Compound  Space group  Case  measured  Method  Remark  Result
SnNiP$_2$O$_8$  #26  -  -  PBE+U  -  magnetic moment 0.2 μB/atom
Rb$_2$Se$_3$  #36  uniaxial strain ε = -1.5% along [010]  -  RPBE  -  hole mass (harmonic mean over directions) 1.454 m_e
Pb$_3$Si  #156  -  -  PBE+D3  -  formation energy 0.4 eV/atom
SnSb$_2$S$_2$Te$_2$  #119  -  -  revPBE  doubtful: it includes the strain energy of another functional's geometry  formation energy 0.0 eV/atom
CdPbS$_2$  #156  -  -  PW91  -  computed band gap 1.2 eV
FeCoB  Ima2  +1.5% biaxial strain in the (001) plane  -  DFT-r2SCAN  -  magnetic moment 1.2 μB/atom
GeSi$_2$  #119  -1% isotropic strain within the (001) plane  -  GFN1-xTB (tight binding)  -  energy relative to the unstrained cell 1.771 meV/atom; mean in-plane stress, positive in tension -1.269 GPa
nitratine (nitrate of soda)  -  -2.4% isotropic strain within the (0001) plane  unstrained NaNO3 (calcite type, R-3c): size of the birefringence 0.25 (single crystal, optically negative); unstrained NaNO3 (nitratine, R-3c): refractive index 1.5 (at 589 nm, mean refractive index)  DFT-PBEsol  -  lowest optical phonon at the zone centre (negative if imaginary) 55.52 cm⁻¹; mean electronic relative permittivity 2.293; long-wavelength refractive index (mean over directions) 1.514; birefringence (extraordinary less ordinary index) -0.231
AlGa$_2$Sb$_3$  #44  -  -  GLLB-SC  -  computed smallest direct gap 0.652 eV
diindium sulfide  #224  -  -  DFT-PBE  doubtful  density of states within about 0.2 eV of the Fermi level 0.664 states/eV per atom
ordered Sc$_{0.5}$In$_{0.25}$Al$_{0.25}$N  #65  uniaxial strain ε = +1% along [100]  -  DFT-PBE  -  hole mass (harmonic mean over directions) 0.283 m_e; energy relative to the unstrained cell 1.120 meV/atom; uniaxial stress, positive in tension 3.347 GPa
BiNbO4  P-1  -  volume 13.55 Å³/atom (diffraction)  DFT-PBEsol  -  volume 13 Å³/atom
GeSi2O6  C222  -2.25% uniaxial strain along [001]  -  PBE+D3(BJ)  -  volume 15 Å³/atom
Rb$_2$GeS$_3$  #12  +4.5% isotropic strain within the (001) plane  -  DFT-PBEsol  -  computed band gap 2.2 eV
Ga3AlP2Sb2  Fmm2  -  -  PET-OMat-S (machine-learned potential)  -  bulk modulus 57 GPa
kieserite (MgH$_2$SO$_5$)  -  -  -  DFT-r2SCAN  -  computed smallest direct gap 6.448 eV
CrSBr  -  sheet  -  DFT-HSE06  -  largest spin moment on one atom 2.875 μB
ordered Ge$_{1.5}$Si$_{1.5}$N$_4$  #174  uniaxial [0001] strain of +1%, laterally clamped  -  DFT-PBEsol  -  lowest optical phonon at the zone centre (negative if imaginary) 135.7 cm⁻¹; mean electronic relative permittivity 4.755
TaZrMoSe6  -  atomically thin sheet  -  DFT-PBE  -  density of states within about 0.2 eV of the Fermi level 0.513 states/eV per atom; largest spin moment on one atom 0.767 μB
ordered ZnS$_{0.8}$Te$_{0.2}$  #160  -  -  PET-OMAD-S+D3(BJ) (machine-learned potential)  -  elastic constant C44 24.95 GPa
ordered Mg$_{0.5}$Zn$_{0.5}$Te  #156  +0.8% isotropic strain within the (0001) plane  -  HSE03  -  computed smallest direct gap 1.996 eV
ordered Ca$_3$Si$_{0.5}$Ge$_{0.5}$N  #225  -  -  DFT-PBEsol  -  volume 21 Å³/atom
sodium lutetium sulfide  #166  uniaxial strain ε = +4.5% along [1$\bar{1}$00]  -  DFT-PBEsol  without LO-TO splitting  highest zone-center phonon 275 cm-1
Rb2Mn4O9  P42/m  -  -  PBE+U  -  formation energy -1.6 eV/atom
ThCd2  P6/mmm  -  -  MACE-MPA-0 (machine-learned potential)  -  formation energy -0.2 eV/atom
ZnSnSSe  #187  -  -  rev-vdW-DF2  -  volume 29 Å³/atom
germanium  #96  uniaxial [110] strain of +1.5%, laterally clamped  -  DFT-PBE  -  computed smallest direct gap 0.195 eV
calcite (calcium carbonate)  -  -  volume 12.27 Å³/atom (diffraction)  DFT-PBE  -  volume 13 Å³/atom
InCuCl$_4$  #10  -  -  GW (G0W0@PBE)  -  computed smallest direct gap 1.665 eV
ordered MoSe$_{1.25}$Te$_{0.75}$  #6  -0.5% isotropic strain within the (001) plane  -  r²SCAN+D3(BJ)-ATM  -  computed band gap 0.9 eV
Ni$_3$PtGe$_4$  #146  -  -  MACE-MPA-0 (machine-learned potential)  -  elastic constant C44 18.12 GPa
CuZnO2  P3m1  -  -  revPBE  -  density of states within about 0.2 eV of the Fermi level 0.634 states/eV per atom; mean Fermi velocity 2.255 10⁵ m/s